First-principles data

| Compound | Symmetry | System | Method | Remark | Computed lowest direct bandgap [eV] | expt. |
|---|---|---|---|---|---|---|
| tantala | Pmm2, No. 25 | +3% strain along the [010] axis, no transverse cell relaxation | GGA-PBEsol | - | 2.633 | unstrained Ta2O5 (Amm2): band gap = 4.0 eV (powder, diffuse reflectance) |
| ordered Si0.5Sn0.5 | R3m, No. 160 | - | HSE | - | 1.056 | - |
| SrCa2MgSi2 | Pmn21 | - | PBE0 | doubtful: the step to a band edge, which was taken from another method's bands, may not hold here | 1.329 | - |
| In2GaN3 | P3m1, No. 156 | - | mBJ | - | 1.195 | - |
| Sc2InAlN4 | Pmmm, No. 47 | under 15 GPa pressure | HSE | - | 1.937 | - |
| GeSi2O6 | C222, No. 21 | -1% (001) biaxial strain | DFT-LDA | - | 4.379 | - |
| Pb2SnTiO6 | P4/mmm, No. 123 | - | WC | - | 1.805 | - |
| Ge2STe | Cm | +2% biaxial strain in the (001) plane, other dimensions held | GLLB-SC | - | 1.018 | - |
| PbSc2B2Se7 | R32, No. 155 | - | HSE03 | - | 2.552 | - |
| elpasolite cesium lithium yttrium chloride | - | under uniaxial strain of +2% in the [110] direction | GW (G₀W₀@PBE) | - | 7.734 | unstrained Cs2LiYCl6 (Fm-3m): band gap = 7.5 eV (estimate from optical spectroscopy) |
| tungsten(VI) oxide | Cmcm, No. 63 | +2.4% (010) biaxial strain | vdW-DF-cx | - | 1.006 | unstrained WO3 (P21/c): smallest direct gap = 3.5 eV (direct optical gap, photoelectrochemical) |
| ZrHfO4 | P-4m2 | - | HSE06@PBE | - | 6.347 | - |